Simulation summary

| Compound | Space group | System | Method | Remark | Top optical phonon [cm⁻¹] | observed |
|---|---|---|---|---|---|---|
| InGa2AlSb2As2 | Cm, no. 8 | - | GGA-PBEsol | without LO-TO splitting | 333 | - |
| MgSnPSb | I212121, no. 24 | - | GGA-PBEsol | without LO-TO splitting | 329 | - |
| ZnAlBiTe | R3m, no. 160 | - | PET-OMat-S (machine-learned potential) | without LO-TO splitting | 295 | - |
| Ga4BSb5 | R3m, no. 160 | - | GGA-PBEsol | without LO-TO splitting | 535 | - |
| In5P2AsSb2 | I-4m2, no. 119 | - | r²SCAN | without LO-TO splitting | 300 | - |
| LaAlCO | P63mc | - | GGA-PBEsol | without LO-TO splitting | 737 | - |
| Al4BAs3Sb2 | R3m, no. 160 | under 2 GPa | GGA-PBEsol | without LO-TO splitting | 613 | - |
| FePt2Hg | P4/mmm, no. 123 | at the lattice parameters of FePt2Zn | PET-OMat-S (machine-learned potential) | without LO-TO splitting | 309 | - |
| K2HSeI | P21/m, no. 11 | - | GGA-PBEsol | without LO-TO splitting | 2270 | - |
| Hf3SeS | Cmcm, no. 63 | - | GGA-PBEsol | without LO-TO splitting | 296 | - |
| In5Al2As7 | R3m, no. 160 | - | GGA-PBEsol | without LO-TO splitting | 357 | - |
| Ba4P2ClBr | P2/m, no. 10 | - | GGA-PBEsol | without LO-TO splitting | 229 | - |
| ScAgO2 | P63/mmc, no. 194 | under 8 GPa | GGA-PBEsol | without LO-TO splitting | 717 | - |
| L12 FePd3 | Pm-3m | at 7.5 GPa | HSE | without LO-TO splitting | 239 | - |
| Cu2CdSnSeSTe2 | Cm | - | PET-MAD-S 1.6 (machine-learned potential) | without LO-TO splitting | 280 | - |
| OsGa | Pm-3m, no. 221 | - | HISS | without LO-TO splitting | 215 | - |
| B2NP | P-4m2, no. 115 | under 4 GPa | r²SCAN | without LO-TO splitting | 935 | - |
| AuBiW2O8 | P-1, no. 2 | - | r²SCAN | without LO-TO splitting | 910 | - |
| MgTe | F-43m, no. 216 | uniaxially strained by +1.6% along [001] | GGA-PBEsol | without LO-TO splitting | 241 | unstrained MgTe (phase not stated): zone-centre TO phonon 235 cm⁻¹ (300 K, Raman spectroscopy) |
| PtB | P63/mmc, no. 194 | - | SOGGA | without LO-TO splitting | 675 | - |
| Ca2ScTaO6 | I4/m, no. 87 | - | AM05 | without LO-TO splitting | 846 | - |
| BAl3P3As | Pmm2 | - | GFN1-xTB (tight binding) | without LO-TO splitting | 582 | - |
| Al3N2As | P3m1 | on the lattice of Al3N2P | GGA-PBEsol | without LO-TO splitting | 751 | - |
| ordered Mg0.5Hg0.5O | Pmmn, no. 59 | - | MACE-MPA-0 (machine-learned potential) | without LO-TO splitting | 547 | - |
| Zn4SnSiO8 | F-43m, no. 216 | - | rigid-ion Morse (force field) | without LO-TO splitting | 918 | - |
| Si3Ni2 | I4/mmm, no. 139 | - | r²SCAN | without LO-TO splitting | 482 | - |
| ordered InP0.125As0.875 | R3m, no. 160 | - | PET-OMat-S (machine-learned potential) | without LO-TO splitting | 294 | - |
| ordered Hf0.25Ti0.75N | Pmmm, no. 47 | - | GGA-PBEsol | without LO-TO splitting | 613 | - |
| CaSi2 | P4332 | - | GGA-PBEsol | without LO-TO splitting | 459 | CaSi2 (layered Zintl phase, R-3m): highest zone-centre phonon 415 cm⁻¹ (powder, Raman spectroscopy) |
| Cd2SnSiBi4 | I-42m | - | MACE-MPA-0 (machine-learned potential) | without LO-TO splitting | 260 | - |
| BaO4Br2 | Ccce, no. 68 | - | PBEsol+D3(BJ) | doubtful: it relaxed to a cell whose proportions differ from the given one's by over 8%; without LO-TO splitting | 705 | - |
| GeSi2 | P2/m | - | r²SCAN | without LO-TO splitting | 498 | - |